Simulation summary

SrAu5 (P6/mmm, hexagonal)
functional: DFT (PBEsol)
volume: 21.1 Å³ per atom
experimental value: volume = 21.10 Å³/atom (diffraction)

ordered Al0.75Ga0.25As (P-43m, cubic)
functional: DFT (PBEsol)
lattice parameter a: 5.686 Å

Bi2Sb2SeTe5, sheet
functional: DFT (PBEsol)
lattice parameter a: 4.242 Å
cell parameter along the b axis: 7.366 Å
separation of the outermost nuclei along the surface normal: 7.469 Å

HfSiO4 (Cmmm), (010) surface, 9.7 Å film
functional: DFT-LDA
surface energy σ: 1.76 J/m^2